Simulation summary

Compound  Space group  Case  Method  Remark  Result  measured
Al3NP2  P6_3mc, hexagonal  at 7.5 GPa  r²SCAN+D4  -  calculated min. direct gap 0.647 eV  -
Al2SeSTe  Cc, monoclinic  lattice fixed to that of Ga2SeSTe  r²SCAN  -  calculated band gap E_g 3.03 eV  -
CaVZnF6  P312, trigonal  +3.6% (0001) biaxial strain  GGA-PBEsol  -  magnetic moment per atom 0.33 μB per atom  -
ScPd2Sb  I4/mmm, tetragonal  -  mBEEF  doubtful: it relaxed to a cell whose proportions differ from the given one's by over 8%  ΔE_f -0.96 eV/atom  -
Pb4CdSTe4  R-3m, rhombohedral  at 8 GPa  CHGNet 0.3.0 (machine-learned potential)  without LO-TO splitting  highest Γ-point phonon frequency 192 cm⁻¹  -
AuZn2Ge  P6_3/mmc, hexagonal  -  GGA-PBEsol  -  ΔE_f 0.09 eV/atom  -
ordered HfTa0.5Nb0.5Si0.75Ge0.25  C2, monoclinic  -  r²SCAN  -  mean interatomic distance between germanium and its 9 nearest neighbouring atoms 2.772 angstrom; mean interatomic distance between silicon and its 9 nearest neighbouring atoms 2.757 angstrom  -
KCdSbBr3Cl3  P1  -  GGA-PBEsol  -  VRH shear modulus G 4.94 GPa; isotropic Young's modulus in the Voigt–Reuss–Hill (VRH) scheme 13.18 GPa; highest Γ-point phonon frequency of the simulation cell 224.9 cm⁻¹; enthalpy of mixing ΔH_mix from the P312 end members KCdSbCl6 and KCdSbBr6 -0.297 meV atom⁻¹; ν_H 0.335; aggregate compressional wave velocity V_P 2.381 km s⁻¹  -
TiMnPb  P6_3/mmc, hexagonal  -  MACE-MPA-0 (machine-learned potential)  -  mean atomic volume 18.4 Å³/atom  -
La5ScIn2N2  I4/mmm  -  LDA  -  calculated band gap E_g 0.00 eV  -
BaZn2P2  I4/mmm  -  MS1  -  mean atomic volume 21.4 Å³/atom  volume 21.37 Å³/atom (diffraction)
Ga4PAs2Sb  R3m  -  GGA-PBEsol  without LO-TO splitting  highest Γ-point phonon frequency 351 cm⁻¹  -